Calculated properties

Task: estimate the MACE-MPA-0 (machine-learned potential) result for Ta₂S₅ (No. 15).
Answer: volume 21.9 Å³/atom

Q: What does HSE06 give for hexagonal La₂O₃ (+3.6% shear deformation between [11-20] and [1-100])?
A: The calculated E_g is 5.26 eV.
In experiments on unstrained La2O3 (P-3m1), the band gap is 6.0 eV (indirect, approximate).

Task: estimate the MACE-MPA-0 (machine-learned potential) result for Zr₄AsSe₅ (No. 12) (-1.2% (001) biaxial strain).
Answer: strain energy 2.835 meV atom⁻¹ and mean in-plane stress σ_∥ (positive = tensile) -1.603 GPa

Task: estimate the HSE12s result for InCd₂NaSe₄ (No. 121).
Answer: calculated direct band gap 2.015 eV

Q: What does r2SCAN give for BiSbTe (No. 62) (with the lattice vectors of BiAsTe)?
A: The average nearest-neighbor distance is 2.944 Å and the mean distance between the antimony site and the 3 closest atoms is 2.893 Å.

Q: What does PBEsol give for Hg₂Cd₅STe₆ (No. 8)?
A: The volume is 32.9 Å³/atom.

Task: estimate the rev-vdW-DF2 result for RhCuI₆ (No. 12).
Answer: volume 31.6 Å³/atom

Q: What does HSE06 give for OsKRbO₂F₄ (No. 8) (at p = 12 GPa)?
A: The a-axis lattice constant is 9.340 Å, the unit-cell parameter b is 5.742 Å, the c-axis lattice parameter is 4.360 Å, the theoretical density is 6.005 g cm⁻³, the average nearest-neighbor distance is 2.033 Å and the smallest first-neighbour distance of potassium is 2.625 Å.

Q: What does r2SCAN give for Mn₂GeCl₆ (No. 12) (with the lattice vectors of Mn₂GeBr₆)?
A: The total magnetic moment per atom is 1.11 μB per atom.

Task: estimate the PBEsol result for SrAu3Pb (P4/nmm).
Answer: formation energy from the elements -0.33 eV per atom

Task: estimate the PBEsol result for Zr3MoC4 (I4/mmm).
Answer: volume 11.9 Å³/atom

Q: What does vdW-DF3-opt1 give for In₂Zr₆N (No. 123) (remark: doubtful: it includes the strain energy of another functional's geometry)?
A: The formation energy from the elements is -0.66 eV per atom.

Q: What does LDA give for stannite SnZnAg₂S₄ (at p = 6 GPa)?
A: The volume is 20.0 Å³/atom.

Q: What does r²SCAN+D3(BJ) give for CaSrO₂ (No. 166) (+1% (0001) biaxial strain)?
A: The calculated E_g is 3.93 eV.

Task: estimate the r2SCAN result for Co₆BSiGe (No. 174) (nonmagnetic calculation).
Answer: volume 10.1 Å³/atom

Q: What does GW (G0W0@r²SCAN) give for SO₂ (No. 41) (ε_[010] = -1%, uniaxial)?
A: The calculated direct band gap is 7.648 eV.

Task: estimate the r²SCAN+rVV10 result for Al₂Ir₂FeMnZr₂ (No. 115).
Answer: calculated E_g 0.00 eV

Q: What does r2SCAN give for SrMg3Ge8O20 (Pm)?
A: The formation energy from the elements is -2.15 eV per atom.

Q: What does PBEsol give for Ta₂NbGe₂Si₄ (No. 42)?
A: The Debye temperature Θ_D from the average sound velocity is 528.2 K.

Task: estimate the r2SCAN result for Zn₄AuHf (No. 191) (ε_[0001] = -2.4%, uniaxial).
Answer: volume 15.6 Å³/atom

Task: estimate the r2SCAN result for AlCrF₆ (No. 225).
Answer: volume 12.7 Å³/atom

Task: estimate the PBEsol result for AlGa₃N₄ (No. 8).
Answer: calculated E_g 2.39 eV
Measurements on Al0.25Ga0.75N (alloy) find an optical gap of 4.2 eV (film, nanostructure, 10 K, approximate absorption edge, waveguide layer in GaN quantum dot heterostructure, photoluminescence excitation).

Task: estimate the r²SCAN+D3(BJ) result for Al₆TeSe₂S₃ (No. 156).
Answer: formation energy from the elements -0.82 eV per atom

Q: What does r2SCAN give for C3BrN (P21/m)?
A: The electron effective mass is 1.08 m_e.

Task: estimate the HSE06 result for Pd₂Si₃ (No. 194).
Answer: calculated E_g 0.00 eV

Task: estimate the LDA+SOC result for GeS₂ (No. 122) (ε_[001] = -1.5%, uniaxial).
Answer: calculated E_g 2.51 eV
As measured, unstrained GeS2 (amorphous, glass) has an optical gap of 3.2 eV (approximate).

Q: What does DSH give for Al₃Ga₅Se₇S (No. 156) (at p = 1.5 GPa)?
A: The calculated E_g is 1.87 eV.

Q: What does r2SCAN give for double perovskite WMnCa₂O₆?
A: The maximum spin magnetic moment on a single atom is 4.409 μB.
Experiment gives it an ordered moment of 4.91 μB (for Mn, 1.9 K, neutron powder diffraction).

Q: What does HSE06+D3 give for C₆H₈B₂Te₄ (No. 2) (at p = 0.5 GPa)?
A: The volume is 16.4 Å³/atom.

Q: What does r²SCANh give for hexagonal-diamond Ge?
A: The calculated E_g is 0.52 eV.

Task: estimate the HSE06 result for Hf4Ni4TlInSb2 (I-4) (on the lattice of Hf4Pt4TlInSb2).
Answer: calculated E_g 0.32 eV

Task: estimate the optB86b-vdW result for C₄Cl₄S₃ (No. 2).
Answer: calculated E_g 1.70 eV